- La3FeSb [P4mm]: HSE06 N(E) within ~0.2 eV of E_F 0.641 states/eV per atom, polycrystalline shear modulus in the Voigt-Reuss-Hill approximation 27.20 GPa, modulus of elasticity (Hill average) 68.41 GPa, elastic stiffness constant C11 65.35 GPa, elastic stiffness constant C12 37.97 GPa, elastic stiffness constant C13 28.28 GPa
- Hg4Mg2Se3S3 [P1]: HSE06 ρ 6.184 g/cm3, average nearest-neighbor distance ⟨d_NN⟩ 2.524 Å, a-axis lattice constant 6.892 Å, unit cell dimension b 7.290 Å, lattice constant c 7.296 Å, average nearest-neighbor distance around S (CN = 4) 2.524 Å
- VBa2O4 [I4/mmm]: HSE03 polycrystalline shear modulus in the Voigt-Reuss-Hill approximation 52.89 GPa, modulus of elasticity (Hill average) 134.6 GPa, elastic stiffness constant C11 192.5 GPa, elastic stiffness constant C12 60.14 GPa, elastic stiffness constant C13 58.92 GPa, elastic stiffness constant C33 152.5 GPa
- GaGdO3 [R3c]: AM05+U+SOC average electron effective mass 0.46 mₑ
- Zr2Na2RbCsO6 [Amm2]: HSE06 K_0 55 GPa
- PbGe5C2 [Pmm2]: PET-OMAD-S (machine-learned potential) volume 18.5 A^3/atom
- BaCuIn5 [P4/mmm]: PBEsol K_0 47 GPa
- AlB7N8 [P3m1], -0.5% equibiaxial strain in (0001): optB88-vdW theoretical E_g^dir 4.624 eV
- PbK2Se2O8 [R-3m], -1.6% equibiaxial strain in (11-20): GLLB-SC theoretical E_g^dir 6.585 eV
- Ga2ZnHf [P4/mmm]: r2SCAN volume 16.2 A^3/atom
- InAuCu2 [P4/mmm]: HSE06 formation energy per atom -0.12 eV/atom
- Ti2Se [P6_3/mmc]: vdW-DF3-opt1 theoretical E_gap 0.00 eV
- TiAg3LiSe2S2 [Cmm2]: HSE06 (remark: doubtful: it includes the strain energy of another functional's geometry) formation energy referenced to the P-43m phases of LiAg3TiSe4 and LiAg3TiS4 -0.363 meV atom⁻¹
- Pt4Ru [I4/m]: r2SCAN ρ 19.64 g/cm3, average nearest-neighbor distance ⟨d_NN⟩ 2.738 Å, a-axis lattice constant 6.181 Å, lattice constant c 3.901 Å, mean distance between the ruthenium site and the 12 closest atoms 2.755 Å
- NaSr2CsCl6 [R3]: r2SCAN a-axis lattice constant 7.597 Å, lattice constant c 19.87 Å, ρ 2.728 g/cm3, average nearest-neighbor distance ⟨d_NN⟩ 2.922 Å
- Li2GeO3 [Cc]: MACE-MPA-0+D3(BJ) (machine-learned potential) volume 10.7 A^3/atom [experiment: Li2GeO3 (Cmc21): volume = 10.66 Å³/atom (diffraction)]
- MoVN2 [Pnnm]: PBEsol N(E) within ~0.2 eV of E_F 0.476 states/eV per atom, polycrystalline shear modulus in the Voigt-Reuss-Hill approximation 233.0 GPa, modulus of elasticity (Hill average) 576.9 GPa, isotropic Poisson ratio (VRH) 0.238, longitudinal wave speed c_L in a polycrystal 9.235 km s⁻¹, polycrystalline shear wave velocity 5.415 km s⁻¹
- Ni2HfSi2 [I4/mmm], at 10 GPa: HSE06 volume 12.7 A^3/atom
- cubic Al3Ti, +1% equibiaxial strain in (001): PBEsol N(E) within ~0.2 eV of E_F 0.600 states/eV per atom, average band velocity magnitude at E_F 5.137 10⁵ m/s, strain-induced change in total energy 2.138 meV atom⁻¹, avg. in-plane stress (+ = tension) 2.148 GPa
- Cr3Rb3Te5S [Cm]: r2SCAN net magnetic moment μ 0.75 μ_B/atom
- SrLi2O2 [P-3m1]: PBEsol ε_s 12.0
- Sn2CdBeP4 [I-4]: r2SCAN (remark: doubtful) one-third of the trace of the high-frequency dielectric tensor 10.34, orientationally averaged refractive index in the long-wavelength limit 3.216
- InCu4Ag [F-43m]: LDA formation energy per atom 0.01 eV/atom
- Zn2AuMgSe4 [I-42m], +2.4% equibiaxial strain in (001): PET-OMAD-S (machine-learned potential) (remark: without LO-TO splitting) ω_max(Γ) 288 1/cm